Benchmark for Zn3V2O8 (Cmce)

Thermal expansion at 300 K
- calculated, r2SCAN, quasi-harmonic to first order: 10.5 10⁻⁶/K
- calculated, r2SCAN: 11.2 10⁻⁶/K
- lab: 18.1 10⁻⁶/K (298 to 873 K, mean coefficient)

Bulk modulus
- calculated, r2SCAN+U: 131 GPa
- calculated, r2SCAN: 131 GPa
- calculated, r2SCAN+rVV10: 135 GPa
- calculated, r2SCAN+D4: 133 GPa
- lab: 120 GPa (orthorhombic ambient phase, 300 K, high-pressure synchrotron powder XRD)

Density
- calculated, r2SCAN+U: 4.91 g/cm³
- calculated, r2SCAN: 4.91 g/cm³
- calculated, r2SCAN0: 4.99 g/cm³
- calculated, r2SCANh: 4.94 g/cm³
- calculated, derived from the RPA on the volume (on r2SCAN's orbitals): 4.835 g/cm³
- calculated, r2SCAN+rVV10: 4.96 g/cm³
- calculated, r2SCAN+D4: 4.96 g/cm³
- calculated, HSE06: 4.86 g/cm³
- lab: 5000 kg/m³, or 5 g/cm³

Band gap
- calculated, DD-r2SCANH with spin-orbit coupling: 5.07 eV
- calculated, evGW0: 5.25 eV
- calculated, GW (G₀W₀@r2SCAN): 4.70 eV
- calculated, r2SCAN0: 5.58 eV
- calculated, r2SCAN: 3.06 eV
- calculated, HSE06: 4.33 eV
- calculated, PBE: 2.66 eV
- calculated, G₀W₀@r2SCAN: 4.71 eV
- calculated, r2SCAN+U: 3.09 eV
- calculated, mBJ: 3.41 eV
- calculated, AK13: 3.14 eV
- calculated, r2SCAN+rVV10: 3.04 eV
- calculated, PBE0: 4.99 eV
- calculated, PBEsol: 2.69 eV
- lab: 2.96 eV (powder, UV-vis absorption edge with integrating sphere)